{"compound": "Ta2Te3", "system": "nanosheet", "method": "HSE06", "density of states within about 0.4 eV of the Fermi energy [states/eV per atom]": 0.288}
{"compound": "Ta5W3", "space_group": "Im-3m, no. 229", "method": "BLYP", "density of states within about 0.4 eV of the Fermi energy [states/eV per atom]": 1.000}
{"compound": "ordered PbS0.75Se0.25 (100)", "space_group": "P2_1/m, no. 11", "system": "7.9 Å film", "method": "HSE06", "valence band maximum below the vacuum level [eV]": 4.95}
{"compound": "MgLaGa2Al", "space_group": "I-4m2", "method": "v2-sregTM", "density of states within about 0.2 eV of the Fermi energy [states/eV per atom]": 0.478}
{"compound": "La2Ni2GeSi", "space_group": "P-6m2, no. 187", "system": "cobalt substitutional on nickel (CoNi) (next to 3 Ge), 1 in 8", "method": "BLYP", "density of states within about 0.4 eV of the Fermi energy [states/eV per atom]": 0.929}
{"compound": "Rb2OsF6", "space_group": "Fm-3m, no. 225", "system": "neutral missing osmium atom (VOs), 36-atom cell", "method": "HSEsol", "net spin magnetisation per cell [Bohr magnetons]": 8, "highest spin magnetic moment among all atomic sites [Bohr magnetons]": 1.716}
{"compound": "MgCu2SiS2Se2", "space_group": "Fmm2, no. 42", "method": "r2SCAN", "calculated largest gap near E_F [eV]": 1.670, "calculated energy separation between the highest filled and lowest empty states [eV]": 1.670}
{"compound": "YNpSb2", "space_group": "P4/mmm", "method": "PBEsol", "compression modulus [GPa]": 66}
{"compound": "Ir2CoZn", "system": "(100) film, about 9 Å thick", "method": "r2SCAN", "remark": "doubtful", "work function Φ [eV]": 4.97}
{"compound": "La2PTe (11-20)", "space_group": "R3m, no. 160", "system": "8.5 Å film", "method": "r2SCAN", "density of states within about 0.2 eV of the Fermi energy [states/eV per atom]": 0.534}
{"compound": "Ta6CrAlC4", "space_group": "P-6m2, no. 187", "system": "neutral aluminum-on-tantalum antisite defect (AlTa) (site 1 of 3), 48-atom cell, from the pure elements", "method": "PBEsol", "E_form [eV]": 1.99}
{"compound": "delta-Pd2Al3", "space_group": "P-3m1, no. 164", "system": "lithium substitutional on palladium (LiPd), 1 in 18", "method": "r2SCAN", "density of states within about 0.4 eV of the Fermi energy [states/eV per atom]": 0.229}
{"compound": "ordered Mg0.2Cd0.8Se", "space_group": "I-4, no. 82", "system": "antimony substitutional on selenium (SbSe) (next to 4 Cd), 1 in 15", "method": "PBEsol", "net spin magnetisation per cell [Bohr magnetons]": 0.917, "highest spin magnetic moment among all atomic sites [Bohr magnetons]": 0.218}
{"compound": "Sc4Rh8Zn2InGe", "space_group": "C2/m, no. 12", "method": "HISS", "density of states within about 0.4 eV of the Fermi energy [states/eV per atom]": 0.166}
{"compound": "BaYNO", "space_group": "Pca2_1, no. 29", "method": "PBEsol", "elastic Debye temperature θ_D [K]": 236.0}
{"compound": "Li4CuNCl2 (100)", "space_group": "Immm, no. 71", "system": "3.6 Å film", "method": "HSEsol", "EA [eV]": 2.27}
{"compound": "spinel CdCr2S4", "space_group": "Fd-3m", "method": "HSEsol", "calculated largest gap near E_F [eV]": 1.855, "calculated energy separation between the highest filled and lowest empty states [eV]": 1.855, "highest spin magnetic moment among all atomic sites [Bohr magnetons]": 3.138, "expt.": "optical gap = 1.57 eV (optical absorption edge at room temperature), ordered moment = 3 μB (normal cubic spinel, single crystal, for Cr, 2 K, SQUID magnetometry)"}
{"compound": "AuAlS2", "space_group": "C2/c, no. 15", "system": "mercury substitutional on aluminum (HgAl), 25% Hg", "method": "r2SCAN", "a-axis length [Å]": 14.67, "unit-cell edge length b [Å]": 3.691, "cell parameter along the c axis [Å]": 6.274, "average distance from the dopant site to its 6 nearest neighbors [Å]": 2.619, "lattice volume change on a per-atom basis [%]": 5.904}
{"compound": "Zn2TaN3", "space_group": "Cmc21", "method": "PBEsol", "heat of formation [eV/atom]": -0.57}
{"compound": "Ta4Pt5", "space_group": "I4/mmm, no. 139", "method": "PET-OMat-S (machine-learned potential)", "heat of formation [eV/atom]": -0.54}
{"compound": "1T-TiSe2", "method": "HSEsol", "calculated VBM–CBM gap [eV]": 0.00, "expt.": "band gap = 0.08 eV (1T, normal state (1x1x1), 300 K, ARPES)"}
{"compound": "Sc4Co2Au (0001)", "space_group": "R-3m, no. 166", "system": "14.2 Å film", "method": "r2SCAN", "mean nearest-neighbour distance [Å]": 2.684, "slab thickness d between the centres of the outermost atoms [Å]": 12.80, "minimum interatomic distance [Å]": 2.607}
{"compound": "Ta5Mo2", "space_group": "I4/mmm", "system": "(101) surface, 9.6 Å film", "method": "PBEsol", "density of states within about 0.2 eV of the Fermi energy [states/eV per atom]": 0.881}
{"compound": "W2NCl8", "space_group": "P-1, no. 2", "method": "rVV10", "density of states within about 0.4 eV of the Fermi energy [states/eV per atom]": 0.618}
{"compound": "ordered Mo0.5W0.5Pt2", "space_group": "P6/mmm, no. 191", "method": "PBEsol", "density of states within about 0.4 eV of the Fermi energy [states/eV per atom]": 0.763, "energy relative to the composition-weighted average of MoPt2 and WPt2 in their P6/mmm forms [meV atom⁻¹]": -2.266}
{"compound": "HgTl2SnI4 (010)", "space_group": "C2/m, no. 12", "system": "9.3 Å film", "method": "HSE12s", "valence band maximum below the vacuum level [eV]": 5.91}
{"compound": "HfTiMoCo", "space_group": "F-43m, no. 216", "method": "LDA", "density of states within about 0.2 eV of the Fermi energy [states/eV per atom]": 0.983, "average Fermi velocity [10⁵ m/s]": 2.896}
{"compound": "BaCuSi (100)", "space_group": "P4/nmm, no. 129", "system": "4.2 Å film", "method": "rVV10", "remark": "doubtful: it includes the strain energy of another functional's geometry", "surface energy [J m⁻²]": 0.77}
{"compound": "Mn2CoAl", "space_group": "F-43m, no. 216", "system": "lithium substitutional on manganese (LiMn) (next to 4 Co and 4 Mn), 1 in 16", "method": "PBEsol", "remark": "doubtful: the moment doesn't fit the electron count, so bands are partly filled on this k-mesh", "net spin magnetisation per cell [Bohr magnetons]": 10.22, "highest spin magnetic moment among all atomic sites [Bohr magnetons]": 2.462}
{"compound": "Ti6Ni7Al16", "space_group": "Fm-3m", "system": "neutral Ni vacancy (site 1 of 2), 29-atom cell", "method": "PBEsol", "density of states within about 0.4 eV of the Fermi energy [states/eV per atom]": 0.485}
{"compound": "Li3AlGa2O6", "space_group": "Cm, no. 8", "system": "neutral missing oxygen atom (VO) (site 2 of 4), 36-atom cell, from the pure elements", "method": "PBEsol", "E_form [eV]": 2.98}
{"compound": "ZnSnF6 (10-10)", "space_group": "R-3, no. 148", "system": "7.6 Å film", "method": "PBEsol", "mean nearest-neighbour distance [Å]": 1.933, "slab thickness d between the centres of the outermost atoms [Å]": 8.330, "minimum interatomic distance [Å]": 1.755}